CsLiCu₂Br₆ (I4̄m2), external pressure of 1.5 GPa by DFT-LDA => average volume per atom 24 Å³/atom
CaMgTi₂O₆ (I4̄2m) by MS2 => orientationally averaged effective hole mass (harmonic average) 0.916 mₑ
WTi₃O₈ (C222) by GGA-PBEsol => largest local magnetic moment (spin contribution) 0.326 μ_B
Si₃CGe₂ (P3m1) by SCAN => average volume per atom 18 Å³/atom
AgTaO3 (R-3c), +4.5% uniaxial strain along [1-100] by GGA-PBEsol => average volume per atom 12 Å³/atom [measured: unstrained AgTaO3 (R3c): volume 12.10 Å³/atom (diffraction)]
TiV₄Si₃ (I4/mcm), +1.2% biaxial strain parallel to (001) by GGA-PBE (remark: doubtful: the average over energy may be far from the value at the Fermi level itself, and can even change the other way) => mean density of states in a window of roughly ±0.4 eV centred on E_F 0.849 states/eV per atom
Zr₄Al₃C₆ (P6₃/mmc), under uniaxial strain of -1% in the [112̄0] direction by r²SCAN => average lateral strain 0.206 %
Y2GaAlN4 (P3m1), at 3 GPa by HSE06@PBE => calculated minimum vertical band gap 2.651 eV
TiS₂ (Pa3̄) by r²SCAN+rVV10 => calculated VBM–CBM gap 0.0 eV [measured: TiS2 (C6, P-3m1): optical gap 0.7 eV (298 K, Ti1+xS2, x near 0)]
GaAl₂N₃ (P3m1), constrained to the InAl₂N₃ lattice by GGA-PBEsol (remark: without LO-TO splitting) => ω_max(Γ) 668 cm⁻¹
zinc-blende HfC, under uniaxial strain of +2.4% in the [111] direction by AM05 => calculated VBM–CBM gap 0.2 eV
ordered W₀.₅Mo₀.₅S₂ (P6̄m2) by optB88-vdW => average volume per atom 18 Å³/atom
BaCaSn₂O₆ (P4/mmm) by rVV10 => calculated VBM–CBM gap 1.3 eV
InGa₂AlSb₄ (R3m), +3% (0001) biaxial strain, out-of-plane dimension fixed by GGA-PBEsol => E_strained − E_unstrained 18.36 meV per atom, direction-averaged in-plane stress σ_ip (positive for tension) 3.066 GPa
AlB2-type TiB₂, +1.12% [0001]/[11̄00] shear strain by AM05 => mean density of states in a window of roughly ±0.2 eV centred on E_F 0.129 states/eV per atom
ordered Cd₀.₂₅Zn₀.₇₅S (P3m1), +1.5% biaxial strain parallel to (0001) by GGA-PBEsol => ε_⊥ (normal to the (0001) plane) -1.018 %
Ba₂ZrTiO₆ (Pmm2) by HSE => calculated VBM–CBM gap 3.9 eV [measured: Ba2ZrTiO6 (alloy, Pm-3m): band gap 3.3 eV (diffuse reflectance)]
Mg₂Cd₂SSeTe₂ (Pmm2) by HSE06@PBE => calculated VBM–CBM gap 1.9 eV
MoNbS₄ (P6̄m2), +2.4% biaxial strain parallel to (0001) by rev-vdW-DF2 => mean density of states in a window of roughly ±0.2 eV centred on E_F 0.478 states/eV per atom, E_strained − E_unstrained 16.64 meV per atom, direction-averaged in-plane stress σ_ip (positive for tension) 5.590 GPa
Hf₄CN₃ (Cmmm), +1% (001) biaxial strain, out-of-plane dimension fixed by r²SCAN => calculated VBM–CBM gap 0.0 eV
Ag₅PdSn₂ (Pmm2) by AM05 (remark: doubtful: it includes the strain energy of another functional's geometry) => formation energy per atom -0.1 eV per atom
SrFeCO₂ (P4/mmm), magnetic moments reversed on every other (110) plane by HSE => largest local magnetic moment (spin contribution) 3.194 μ_B
WTiO₄ (Cmmm) by optB88-vdW => mean density of states in a window of roughly ±0.2 eV centred on E_F 0.644 states/eV per atom
Eu₂Ni₅Cu₅ (Pmmm) by PBE+U => formation energy per atom -0.1 eV per atom